monoclinic NbRh (space group P2/m, no. 10)
functional: r²SCAN
mean atomic volume: 15.7 Å³ per atom
expt.: NbRh (P4/mmm): volume 15.38 Å³/atom (diffraction)

orthorhombic DySI (space group Pmmn, no. 59)
functional: r2SCAN+D3(BJ)
remark: not the ground state
mean atomic volume: 34.0 Å³ per atom

monoclinic ordered HfTe₀.₅Se₃.₅ (space group Pm, no. 6)
functional: HSE
mean atomic volume: 25.5 Å³ per atom

monoclinic Sc₃PdGe₃ (space group C2/m, no. 12)
functional: GGA-PBEsol
mean atomic volume: 18.0 Å³ per atom

tetragonal Mg₅Pb₃S₄Se₂Te₂ (space group I4mm, no. 107)
functional: r²SCAN
mean atomic volume: 24.4 Å³ per atom

rhombohedral Al₆AsP₅ (space group R3, no. 146)
functional: MS2
mean atomic volume: 20.9 Å³ per atom

tetragonal LiAgSO₄ (space group I4̄, no. 82)
functional: HSE
mean atomic volume: 14.1 Å³ per atom

orthorhombic Mo₂RhCo (space group Pmmm, no. 47)
functional: GGA-PBEsol
mean atomic volume: 13.4 Å³ per atom